Task: estimate the r²SCAN+U result for NiMnIn$_{2}$O$_{6}$ (nickel manganese indium oxide) (space group P2$_{1}$/c, no. 14).
Answer: largest atom-resolved magnetic moment 2.73 μB, μ_0M_s 0.56 T and ferromagnetic stabilization energy relative to the lowest competing magnetic order 9 meV per magnetic atom
In the lab, NiMnIn2O6 (P21/c) shows an ordered moment of 3 μB (for Mn, 1.5 K, neutron powder diffraction).

Q: What does DFT-r2SCAN give for FeCu2Be3 (space group P4/mmm)?
A: The largest atom-resolved magnetic moment is 2.36 μB, the μ_0M_s is 0.42 T, the unsigned degree of spin polarisation at E$_{F}$ is 9 % and the ferromagnetic stabilization energy relative to the lowest competing magnetic order is 5.6 meV per magnetic atom.

Q: What does DFT-r2SCAN give for TiMoSn intermetallic (space group Cmcm, no. 63) (remark: the magnetic order is undecided)?
A: The largest atom-resolved magnetic moment is 0.19 μB, the μ_0M_s is 0.05 T, the unsigned degree of spin polarisation at E$_{F}$ is 11 % and the ferromagnetic stabilization energy relative to the lowest competing magnetic order is 1.8 meV per magnetic atom.

Q: What does DFT-r2SCAN give for Ti$_{5}$CoGa$_{4}$ intermetallic (space group P4/mmm, no. 123)?
A: The largest atom-resolved magnetic moment is 1.18 μB, the μ_0M_s is 0.07 T, the unsigned degree of spin polarisation at E$_{F}$ is 3 % and the ferromagnetic stabilization energy relative to the lowest competing magnetic order is 0.0 meV per magnetic atom.

Q: What does r²SCAN+rVV10 give for KMn2SbSe (space group I4mm)?
A: The largest atom-resolved magnetic moment is 4.05 μB, the μ_0M_s is 0.00 T and the ferromagnetic stabilization energy relative to the lowest competing magnetic order is -390 meV per magnetic atom.

Q: What does DFT-r2SCAN give for FeRhIr$_{4}$ intermetallic (space group Cmmm, no. 65)?
A: The largest atom-resolved magnetic moment is 3.23 μB, the μ_0M_s is 0.00 T, the unsigned degree of spin polarisation at E$_{F}$ is 0.0 % and the ferromagnetic stabilization energy relative to the lowest competing magnetic order is -77 meV per magnetic atom.

Q: What does r²SCAN+rVV10 give for TlFeSe$_{2}$ (thallium iron selenide) (space group C2/m, no. 12)?
A: The largest atom-resolved magnetic moment is 3.24 μB, the μ_0M_s is 0.00 T and the ferromagnetic stabilization energy relative to the lowest competing magnetic order is -494 meV per magnetic atom.
In experiments on it, the ordered moment is 2.1 μB (powder, for Fe, neutron diffraction).

Q: What does DFT-r2SCAN give for YbSnAs (ytterbium tin arsenide) (space group P4/nmm, no. 129) (remark: the magnetic order is undecided)?
A: The largest atom-resolved magnetic moment is 0.18 μB, the μ_0M_s is 0.00 T, the unsigned degree of spin polarisation at E$_{F}$ is 0.0 % and the ferromagnetic stabilization energy relative to the lowest competing magnetic order is -1 meV per magnetic atom.

Q: What does DFT-r2SCAN give for Ce$_{2}$RuN$_{4}$ (cerium ruthenium nitride) (space group I4/mmm, no. 139) (remark: the magnetic order is undecided)?
A: The largest atom-resolved magnetic moment is 0.06 μB, the μ_0M_s is 0.03 T, the unsigned degree of spin polarisation at E$_{F}$ is 13 % and the ferromagnetic stabilization energy relative to the lowest competing magnetic order is 0.0 meV per magnetic atom.

Q: What does DFT-r2SCAN give for Nb$_{2}$WHTe$_{6}$ (space group Cm, no. 8)?
A: The largest atom-resolved magnetic moment is 0.26 μB, the μ_0M_s is 0.00 T and the ferromagnetic stabilization energy relative to the lowest competing magnetic order is -1 meV per magnetic atom.

Q: What does DFT-r2SCAN give for Cs$_{2}$YbF$_{4}$ (cesium ytterbium fluoride) (space group I4/mmm, no. 139) (remark: the magnetic order is undecided)?
A: The largest atom-resolved magnetic moment is 0.07 μB, the μ_0M_s is 0.01 T, the unsigned degree of spin polarisation at E$_{F}$ is 85 % and the ferromagnetic stabilization energy relative to the lowest competing magnetic order is 2 meV per magnetic atom.

Q: What does DFT-r2SCAN give for Rh$_{2}$AlSi (rhodium aluminum silicide) (space group Fm$\bar{3}$m, no. 225)?
A: The largest atom-resolved magnetic moment is 0.33 μB, the μ_0M_s is 0.17 T, the unsigned degree of spin polarisation at E$_{F}$ is 15 % and the ferromagnetic stabilization energy relative to the lowest competing magnetic order is 13 meV per magnetic atom.

Q: What does DFT-r2SCAN give for CuNiS4 (space group P21/c)?
A: The largest atom-resolved magnetic moment is 1.20 μB, the μ_0M_s is 0.00 T, the unsigned degree of spin polarisation at E$_{F}$ is 0.0 % and the ferromagnetic stabilization energy relative to the lowest competing magnetic order is -29 meV per magnetic atom.

Q: What does DFT-r2SCAN give for G-phase Sc$_{6}$Ni$_{7}$Al$_{16}$ (remark: the magnetic order is undecided)?
A: The largest atom-resolved magnetic moment is 0.17 μB, the μ_0M_s is 0.00 T, the unsigned degree of spin polarisation at E$_{F}$ is 0.0 % and the ferromagnetic stabilization energy relative to the lowest competing magnetic order is -1 meV per magnetic atom.

Q: What does DFT-r2SCAN give for TbFeN$_{2}$ (terbium iron nitride) (space group P4/mmm, no. 123) (remark: 4f moments left out)?
A: The largest atom-resolved magnetic moment is 2.24 μB, the μ_0M_s is 0.00 T, the unsigned degree of spin polarisation at E$_{F}$ is 0.0 % and the ferromagnetic stabilization energy relative to the lowest competing magnetic order is -173 meV per magnetic atom.

Task: estimate the r²SCAN+U result for LiCo$_{2}$AlO$_{4}$ (lithium cobalt aluminum oxide) (space group Cmmm, no. 65).
Answer: largest atom-resolved magnetic moment 2.56 μB, μ_0M_s 0.00 T and ferromagnetic stabilization energy relative to the lowest competing magnetic order -97 meV per magnetic atom